DFT results

r²SCAN run on RbHgI3 (space group No. 148) finished: volume = 50.6 Å³/atom
r²SCAN run on KICl (space group No. 139) finished: volume = 37.8 Å³/atom
r2SCAN+rVV10 run on KNi2S2 (space group No. 139) finished: volume = 17.6 Å³/atom; vs measured: volume = 18.44 Å³/atom (diffraction)
GGA-PBE run on CsCr2NS2 (space group P4/mmm) finished: volume = 19.1 Å³/atom